First-principles data

PbAl2ZrO6 (space group R32); MACE-MPA-0+D3(BJ) (machine-learned potential) (remark: without LO-TO splitting); highest Γ-point phonon frequency 761 cm-1
SrCdF4 (space group R-3m); DFT (PBEsol); mean atomic volume 14 Å³ per atom
YScGaN3 (space group P3m1), on the lattice of YScInN3; r2SCAN meta-GGA; calculated minimum direct energy gap 2.311 eV
vacancy-ordered double perovskite cesium tin(IV) chloride; r2SCAN meta-GGA; calculated bandgap 3.2 eV; vs observed: optical gap 4.39 eV (powder, UV-vis absorption edge)
ZrCrN2 (space group P-3m1); MACE-MPA-0 (machine-learned potential) (remark: not the ground state); polycrystalline shear modulus in the Voigt-Reuss-Hill approximation 98.23 GPa; polycrystalline Young's modulus (Hill) 251.1 GPa; elastic stiffness constant C11 291.6 GPa; elastic stiffness constant C12 61.22 GPa; elastic stiffness constant C13 155.2 GPa; elastic stiffness constant C33 495.7 GPa
palladium(II) selenide (space group F-43m); r2SCAN meta-GGA; D(E) averaged from about 0.2 eV below to about 0.2 eV above EF 0.879 states/eV per atom; average Fermi velocity 6.423 10⁵ m/s; relative total energy (P42/m phase taken as zero) 275.7 meV per atom
Mo3Sb2 (space group R-3m); DFT (PBEsol); formation enthalpy 0.2 eV atom⁻¹
WLi (space group Pmma); r2SCAN meta-GGA; ρ 9.853 g/cc; avg. NN distance rNN 2.547 Å; cell length a 4.657 Å; lattice parameter b 2.552 Å; c lattice constant 5.412 Å; ⟨d⟩ from the Li site to its 12 NNs 2.891 Å
Sc3TaO7 (space group C222_1), -2% biaxial strain in the (001) plane; DFT (PBE); longest Ta–neighbour distance in the first coordination sphere 2.019 Å; out-of-plane strain normal to (001) 1.516 %
Ti2MoMn (space group P2/m); DFT (PBE); ⟨d⟩ from the Mn site to its 14 NNs 2.836 Å
1T-hafnium disulphide; DFT-LDA; directionally averaged hole effective mass (harmonic mean) 0.623 m_e
HgZnSTe (space group P3m1); MACE-MPA-0 (machine-learned potential); mean atomic volume 28 Å³ per atom
MgZn4CdSe6 (space group C2); MACE-MPA-0 (machine-learned potential); mean atomic volume 25 Å³ per atom
Li2TiTeO6 (space group R3), on the lattice of Li2ZrTeO6; DFT (PBEsol); CBM effective mass 0.92 m_e
HfZrGe2O8 (space group I-4); DFT (PBEsol); CBM effective mass 0.76 m_e
MgAg2SiS4 (space group Aem2); optB88-vdW (remark: doubtful: it includes the strain energy of another functional's geometry); formation enthalpy -0.8 eV atom⁻¹
Ni4Al2BiSb (space group Pm), -1% uniaxial strain along [001]; AM05; D(E) averaged from about 0.2 eV below to about 0.2 eV above EF 0.463 states/eV per atom; energy relative to the unstrained structure 0.404 meV per atom; σ (uniaxial, tension positive) -0.847 GPa
Ruddlesden-Popper Sr2MnO4, +1.6% biaxial strain in the (001) plane, other dimensions held; DFT (PBE) (remark: doubtful); CBM effective mass 0.37 m_e
Mo3Se4Te2 (space group P-3m1); rev-vdW-DF2; mean atomic volume 22 Å³ per atom
Cs2SnGeI6 (space group P4/m), -1% uniaxial strain along [100]; DFT (PBEsol); mean atomic volume 43 Å³ per atom
Fe4Ni (space group Fmmm); DFT (PBEsol); D(E) averaged from about 0.2 eV below to about 0.2 eV above EF 1.076 states/eV per atom; spin polarization near the Fermi level 9.77 %; maximum site-projected spin moment 2.325 Bohr magnetons
TiTaCN (space group R3m), at 2 GPa; DFT (PBE); D(E) averaged from about 0.2 eV below to about 0.2 eV above EF 0.318 states/eV per atom; average Fermi velocity 7.022 10⁵ m/s
Fe3MnPtNi (space group P3m1); MACE-MPA-0 (machine-learned potential); lowest optical phonon frequency at Γ (imaginary shown as negative) 80.43 cm-1
Sc6InN7 (space group R-3m), +2% biaxial strain in the (0001) plane; DFT (PBEsol); out-of-plane strain normal to (0001) -0.964 %